Computed values

MgAl2O4 spinel (space group Fd-3m, No. 227) by PBE → a-axis length 8.169 Å; vs experiment: a = 8.103 Å (spinel)
CdCl2-type CoCl2 by rVV10 → formation enthalpy -0.78 eV per atom; vs experiment: formation enthalpy = -74.1 kcal/mol (CdCl2 type, 298 K)
1T-SnS2 by BEEF-vdW → K_0 25 GPa; vs experiment: bulk modulus = 27.9 GPa
C11b Hf2Cu by MACE-MPA-0 (a learned potential that was trained on PBE), at its own relaxed structure and not DFT's → formation enthalpy -0.16 eV per atom
Ag5IO6 (space group R-3c, No. 167) by PBE0 → calculated bandgap 1.82 eV; vs experiment: band gap = 1.4 eV (optical)
LiNb3O8 (space group P2_1/c, No. 14), on the r2SCAN+D4 structure by r²SCAN → electronic part of the relative permittivity (ε_el) 5.18
SmScO3 (space group Pnma, No. 62) by r²SCAN → K_0 178 GPa
rock-salt NaCl (space group Fm-3m, No. 225) by PET-OMat (a learned potential that was trained on PBE), at its own relaxed structure and not DFT's → volume 23.1 Å3/atom; vs experiment: volume = 21.99 Å³/atom (293 K, diffraction)